Fe₂MnSn (001) (space group Cmcm, #63); DFT-r2SCAN; workfunction: 4.41 eV
pentaniobium trisilicide (space group P6₃/mcm, #193); DFT-r2SCAN; mass density: 7.02 g/cc; decomposition energy (negative if stable): 107 meV atom⁻¹; crystal binding energy relative to isolated atoms: 6.40 eV atom⁻¹; N(EF): 0.51 per eV per atom; vs experimental value: density = 7.05 g/cm³ (hexagonal, stabilized by carbon, nitrogen and boron)
Sc2SbTe3 (space group Cm); r2SCAN+rVV10; mass density: 5.49 g/cc; decomposition energy (negative if stable): 25 meV atom⁻¹; crystal binding energy relative to isolated atoms: 4.30 eV atom⁻¹; N(EF): 0.07 per eV per atom
tetragonal CoRh₂Sb; DFT-r2SCAN; mass density: 11.02 g/cc; decomposition energy (negative if stable): 46 meV atom⁻¹; crystal binding energy relative to isolated atoms: 4.78 eV atom⁻¹; N(EF): 0.30 per eV per atom
CoFeLi₄S₄ (space group P3m1, #156); DFT-r2SCAN; bulk modulus B0: 44 GPa
Dy₂Mn₃Si₅ (space group P4/mnc, #128); DFT-r2SCAN (remark: 4f moments left out; the magnetic order is undecided); highest magnetic moment on any atom: 2.45 μB; magnetization: 0.13 T; Fermi-level spin polarization magnitude: 12 %; magnetic energy difference ΔE = E_other − EFM (lowest-energy other order): -59 meV per magnetic atom
P₅ScTi₄ (space group Cmcm, #63); r2SCAN+rVV10; magnetic moment per atom: 0.00 Bohr magnetons per atom
CNb₂S₄Sr₃ (space group Cmmm, #65); DFT-r2SCAN; mass density: 3.91 g/cc; decomposition energy (negative if stable): 479 meV atom⁻¹; crystal binding energy relative to isolated atoms: 5.15 eV atom⁻¹; N(EF): 0.28 per eV per atom
SnTe₃Tl₄ (space group I4/mcm, #140); r2SCAN+rVV10; G: 18 GPa; E-modulus: 46 GPa
B₂O₆ScY (space group C2, #5); DFT-HSE06; theoretical Eg (direct): 6.02 eV
GeMo₂Te₅ (space group R3m, #160); optB86b-vdW; average volume per atom: 26.6 Å^3/atom
Cu₃O₁₄P₄Pd (space group P1, #1); DFT-HSE06; theoretical Eg (direct): 2.99 eV
In₃O₆W (space group P2/c, #13); DFT-r2SCAN; average volume per atom: 12.9 Å^3/atom
B₃Be₅Ta₃W (space group P6̄m2, #187); DFT-r2SCAN; average volume per atom: 10.0 Å^3/atom
O₈Ru₃W (space group Immm, #71); DFT-r2SCAN; bulk modulus B0: 261 GPa
Y7O7Te2Cl2F (space group R3m); r2SCAN+rVV10; formation energy: -3.46 eV atom⁻¹
Ba₂F₁₁Mn₂ (space group P3₂, #145); r2SCAN+U; G: 20 GPa; E-modulus: 51 GPa
Ni2Pd4In (space group Cmmm); DFT-PBEsol (remark: the magnetic order is undecided); highest magnetic moment on any atom: 0.76 μB; magnetization: 0.00 T; Fermi-level spin polarization magnitude: 0.00 %; magnetic energy difference ΔE = E_other − EFM (lowest-energy other order): 0.0 meV per magnetic atom
Ir2PdGe (space group P4/mmm); DFT-r2SCAN; mass density: 16.30 g/cc; crystal binding energy relative to isolated atoms: 5.56 eV atom⁻¹; N(EF): 0.454 per eV per atom
Mg₃O₅Zr (space group P4₂/mmc, #131); DFT-r2SCAN; formation energy: -2.95 eV atom⁻¹
As₂BaGe (102) (space group I4̄2d, #122); DFT-r2SCAN; γ_surf: 0.54 J/m^2
bismuth phosphate (space group C2/c, #15); DFT-r2SCAN; average volume per atom: 10.1 Å^3/atom; vs experimental value: BiPO4 (P21/m): volume = 13.44 Å³/atom (diffraction)
AgCu2PO4 (space group P-1); r2SCAN+rVV10; formation energy: -1.34 eV atom⁻¹
Ge₂O₅Ti₂ (space group P4̄m2, #115); r2SCAN+U; magnetic moment per atom: 0.00 Bohr magnetons per atom